First-principles data

Crystal & Space group & System & lab value & Functional & Remark & Result \\
\hline
Fe3Co & P4/mmm & (100) surface, ending in 2 Fe over FeCo and, on the other side, ending in FeCo over 2 Fe & - & r²SCAN & - & avg. surface energy γ$_s$ 2.66 J/m^2; mean direction-averaged surface stress (tensile positive) 1.9 N/m \\
V$_2$MgAg$_2$BaO$_8$ & P$\bar{3}$ & Li$_\text{Mg}$ defect & - & r²SCAN with HSE06 band edges & further charges may be stable & unpaired electron count at charge 0 1; unpaired electron count at charge -1 0.00 \\
GaTeCl & Pnnm & Mg$_\text{Ga}$ defect & - & r²SCAN+rVV10 with HSE06 band edges & further charges may be stable & ε(0/-) − E$_v$ 0.94 eV; E$_c$ − ε(0/-) 2.09 eV \\
NbS3 & P21/c & Cl on S's site, site 4e at 0.13 0.07 0.92 & - & HSE06 & - & ε(+/0) − E$_v$ 0.14 eV; E$_c$ − ε(+/0) 0.96 eV; ε(0/-) − E$_v$ 0.62 eV; E$_c$ − ε(0/-) 0.48 eV \\
2Ha-tantalum diselenide & - & - & volume 21.58 Å³/atom (diffraction) & r²SCAN+rVV10 & - & V/N 22.5 A^3/atom \\
AgHg$_2$InS$_4$ (silver mercury indium sulfide) & I$\bar{4}$2m & (0 0 1) slab, half a plane of Hg termination above 2 S, from the bulk band edges & - & r²SCAN+rVV10 & - & E$_{vac}$ − E$_{VBM}$ 5.51 eV \\
ZnAl$_{10}$O$_{16}$ (zinc aluminum oxide) & R3m & V$_\text{O}$ defect, Wyckoff site 9b, x = 0.19, y = 0.81, z = 0.02 & - & r²SCAN with HSE06 band edges & further charges may be stable & ε(2+/+) − E$_v$ 3.04 eV; E$_c$ − ε(2+/+) 3.37 eV; ε(+/0) − E$_v$ 3.42 eV; E$_c$ − ε(+/0) 2.99 eV \\
Ca$_2$GeSiN$_4$ & I$\bar{4}$ & V$_\text{Ca}$ defect, 2c site (0, 0.5, 0.25) & - & HSE06 & - & ε(-/2-) − E$_v$ 0.81 eV; E$_c$ − ε(-/2-) 4.20 eV \\